Calculated properties

RS-DDH gives HgZn3S3Te (Cm, no. 8) a calculated largest eigenvalue gap in the neighborhood of the Fermi level of 0.918 eV and a calculated HOMO-LUMO energy gap ΔE_HL of 0.918 eV. MACE-MPA-0+D3(BJ) (machine-learned potential) gives S incorporated on the As sublattice (S(As)) (3-fold site) in alpha-arsenic telluride (C2/m, no. 12) (1 in every 12 substituted) a ΔE_sub of 0.36 eV. r2SCAN predicts that the (001) surface of TiMoAl4 (Imma) (12.1 Å film) has a mean nearest-neighbour (NN) spacing of 2.663 Å, a slab thickness between the outermost nuclei of 10.28 Å and a min. internuclear distance of 2.609 Å. PBEsol gives the (001) surface of K2MoO2S2 (C2/c) (12.3 Å film) an ionization potential of 5.83 eV. WC predicts that Ca2ZnNSb (P21/m, no. 11) has an E_form of -0.93 eV per atom. HSE06 predicts that a neutral native Hg interstitial (Hg(i)) in CdHg6Te7 (R3m, no. 160) (supercell size: 42 atoms) (remark: doubtful) has a net spin magnetisation per cell of 0.000 μB. PBEsol gives Sc3AgAu2Al3 (P31c, no. 159) a density of states N(E) averaged over approximately E_F ± 0.4 eV of 0.413 states/eV per atom. PBEsol predicts that a neutral Pt-on-Nb antisite in Nb3Mo3PtAl (R3) (32-atom cell) has a density of states N(E) averaged over approximately E_F ± 0.4 eV of 0.927 states/eV per atom. HSE06 gives MgLaIr2Ge2 (P-3m1, no. 164) (remark: doubtful: it includes the strain energy of another functional's geometry) an E_form of -0.73 eV per atom. r2SCAN+D3(BJ) gives a neutral Ca vacancy (V(Ca)) (site 1 of 2) in Ca4Sn3GeN8 (R-3m, no. 166) (supercell size: 32 atoms) a net spin magnetisation per cell of 1.969 μB and a max. atomic spin moment m_s of 0.161 μB. EAM (force field) predicts that a (100) slab of Ni3CuAl2 (Cmmm, no. 65) (3.5 Å thick) has a surface energy σ of 1.47 J/m². r2SCAN predicts that In3Ga4AlSb8 (Cm, no. 8) has a lattice parameter along the a axis of 7.715 Å, a cell length b of 4.454 Å and a lattice constant c of 29.25 Å. HISS predicts that a (11-20) slab of NiAgCu2 (R3m, no. 160) (7.9 Å thick) (remark: doubtful: it includes the strain energy of another functional's geometry) has a surface energy σ of 0.81 J/m². PBEsol predicts that a (110) slab of Ta5W4 (I4/mmm, no. 139) (13.7 Å thick) has a density of states N(E) averaged over approximately E_F ± 0.2 eV of 0.857 states/eV per atom. r2SCAN predicts that hcp cobalt has a total magnetic moment per atom of 1.76 μ_B/atom. In the lab, it shows a saturation moment per atom of 1.715 μB (extrapolated to 0 K). HSE06 predicts that a (010) surface slab of Ba2InPbP (roughly 10 angstroms thick, using the ordered phase's crystallographic axes, outermost indium atoms replaced by aluminum) has a calculated lowest direct band-gap energy E_dir of 0.557 eV. r2SCAN predicts that Sc6Bi3Te2S (C2/m, no. 12) has an average volume per atom of 24.9 A^3/atom. HSE12 predicts that a (010) slab of Al3BNP3 (Cm, no. 8) (5.2 Å thick) has a calculated VBM–CBM gap of 1.07 eV. PBEsol gives BaSr2AlO (P4/mmm) a bulk modulus B of 41 GPa. PBE0 predicts that Mn incorporated on the Mg sublattice (Mn(Mg)) in CaTi2O4-type magnesium aluminate (1 in every 6 substituted) has a calculated largest eigenvalue gap in the neighborhood of the Fermi level of 5.993 eV, a calculated HOMO-LUMO energy gap ΔE_HL of 5.993 eV, a net spin magnetisation per cell of 5 μB and a max. atomic spin moment m_s of 4.350 μB. r2SCAN+rVV10 predicts that Mo substituting for Cr (site 1 of 2) in HfNb2Cr2N5 (R3m) (1 in 8) has a max. atomic spin moment m_s of 2.407 μB. PBEsol predicts that a (110) slab of Mn3FeNi2 (P4/mmm, no. 123) (4.0 Å thick) has a total magnetic moment per atom of 2.54 μ_B/atom. rev-vdW-DF2 gives Sc incorporated on the Sr sublattice (Sc(Sr)) in SrCaZn2Sn2 (P3m1, no. 156) (1 in every 4 substituted) a density of states N(E) averaged over approximately E_F ± 0.4 eV of 0.281 states/eV per atom. r2SCAN gives Sn incorporated on the Sb sublattice (Sn(Sb)) (site 4 of 6) in In5Ga2AsSb6 (Cm, no. 8) (4.17% Sn-doped) a calculated HOMO-LUMO energy gap ΔE_HL of 0.000 eV. r2SCAN+D3(BJ) predicts that Se incorporated on the S sublattice (Se(S)) in AuAg2S2 (I4/mmm, no. 139) (1 in every 10 substituted) has a density of states N(E) averaged over approximately E_F ± 0.4 eV of 0.216 states/eV per atom. HSE06 gives a neutral Hf-on-Sn antisite (Hf(Sn)) in Hf6RhSn2 (P-62m, no. 189) (supercell size: 27 atoms) a density of states N(E) averaged over approximately E_F ± 0.4 eV of 0.620 states/eV per atom. PBEsol predicts that LaFe4Cu3O12 (Im-3, no. 204) has a density of states N(E) averaged over approximately E_F ± 0.4 eV of 0.569 states/eV per atom, a spin polarisation in the vicinity of the Fermi level of -23.70 % and a max. atomic spin moment m_s of 2.272 μB. As measured, LaFe4Cu3O12 (Im-3) has an ordered moment of 4 μB (for Fe, 50 K, neutron powder diffraction). AM05 predicts that TiRuAl2 (F-43m, no. 216) has an average volume per atom of 14.1 A^3/atom. r2SCAN predicts that the (001) surface of Ag2Zn3Ga2 (C2/m) (19.6 Å film) has a calculated VBM–CBM gap of 0.00 eV. r2SCAN predicts that a (11-20) slab of Au4In2Sb (R-3m, no. 166) (3.6 Å thick) has an electron work function of 4.62 eV. BEEF-vdW gives Zn incorporated on the Pt sublattice (Zn(Pt)) (next to 4 Ag and 8 Pt) in ZrPt6Ag (P4/mmm, no. 123) (16.7% Zn-doped) a density of states N(E) averaged over approximately E_F ± 0.4 eV of 0.435 states/eV per atom. rVV10 predicts that a neutral Cu vacancy (V(Cu)) (9-fold site) in Cu2Te (copper(I) telluride) (C2/m, no. 12) (supercell size: 24 atoms) has a density of states N(E) averaged over approximately E_F ± 0.4 eV of 0.290 states/eV per atom.